Simulation summary

Task: estimate the rev-vdW-DF2 result for Sn2PI (Pmc21, #26).
Answer: energy of formation -0.14 eV/atom

Q: What does RPBE give for Ba2ZrTaO6 (P4/mmm, #123) (remark: doubtful: it includes the strain energy of another functional's geometry)?
A: The energy of formation is -2.87 eV/atom.

Task: estimate the PET-MAD-S 1.6 (machine-learned potential) result for Y2Sc5AlN8 (P4/mmm).
Answer: energy of formation -1.95 eV/atom

Task: estimate the GGA-PBE result for CaHg5 (F-43m, #216).
Answer: energy of formation -0.16 eV/atom

Q: What does PET-OMAD-S (machine-learned potential) give for Sr6CN2Se (P4/mmm)?
A: The energy of formation is -0.42 eV/atom.

Task: estimate the GGA-PBEsol result for CaSrHf2O6 (P4/mmm).
Answer: energy of formation -3.36 eV/atom

Q: What does LDA give for SnBrCl (P4/nmm, #129)?
A: The energy of formation is -1.05 eV/atom.

Q: What does TPSS give for Sn2BiTaO6 (Pmm2) (remark: doubtful: it includes the strain energy of another functional's geometry)?
A: The energy of formation is -1.70 eV/atom.

Q: What does r²SCAN give for TiHf2TaO8 (Pmmm, #47) (remark: doubtful: it includes the strain energy of another functional's geometry)?
A: The energy of formation is -3.45 eV/atom.

Task: estimate the SevenNet-l3i5 (machine-learned potential) result for Pb2Zr2SSe5 (Amm2, #38).
Answer: energy of formation -0.91 eV/atom

Task: estimate the GGA-PBEsol result for Zn2GeSiN4 (Pc, #7) (remark: doubtful).
Answer: energy of formation -0.63 eV/atom

Task: estimate the GGA-PBEsol result for NaAuSe (P4/nmm, #129).
Answer: energy of formation -0.29 eV/atom

Q: What does GGA-PBE give for Ge7C (P3m1, #156) (remark: doubtful: it includes the strain energy of another functional's geometry)?
A: The energy of formation is 0.35 eV/atom.

Task: estimate the PBE+U result for CsRb2CoF5 (P4/mbm, #127).
Answer: energy of formation -2.71 eV/atom

Q: What does PBE+D3(BJ) give for CuScF2Cl2 (P4mm, #99)?
A: The energy of formation is -2.18 eV/atom.

Task: estimate the PBE+D3(BJ) result for NaAlOSe (Pmm2).
Answer: energy of formation -1.25 eV/atom

Q: What does PW91 give for PdNi6CuIn4 (Pmm2) (remark: doubtful: it includes the strain energy of another functional's geometry)?
A: The energy of formation is 0.03 eV/atom.

Task: estimate the MACE-MPA-0 (machine-learned potential) result for AlSi2NbO8 (I-4m2).
Answer: energy of formation -2.76 eV/atom

Task: estimate the r²SCAN result for Zr2TiO6 (P-3m1, #164) (remark: doubtful: it includes the strain energy of another functional's geometry).
Answer: energy of formation -3.51 eV/atom

Task: estimate the MACE-MPA-0 (machine-learned potential) result for ordered NbAs0.5P1.5 (Cm, #8).
Answer: energy of formation -0.66 eV/atom

Task: estimate the GGA-PBEsol result for VFeSi (F-43m, #216).
Answer: energy of formation -0.35 eV/atom

Task: estimate the PET-MAD-S 1.6 (machine-learned potential) result for dimolybdenum nitride (P63/mmc, #194).
Answer: energy of formation -0.42 eV/atom
Measurements on Mo2N (I41/amd) find a formation enthalpy of -81.89 kJ/mol (powder, 298 K, combustion calorimetry).

Q: What does GGA-PBE give for CsCl-type ruthenium monosilicide (Pm-3m, #221)?
A: The energy of formation is -0.63 eV/atom.
In the lab, RuSi (phase not stated) shows a formation enthalpy of -67 kJ/mol (298 K).

Task: estimate the rSCAN result for AgCuO (Cmcm, #63) (remark: doubtful: it includes the strain energy of another functional's geometry).
Answer: energy of formation -0.30 eV/atom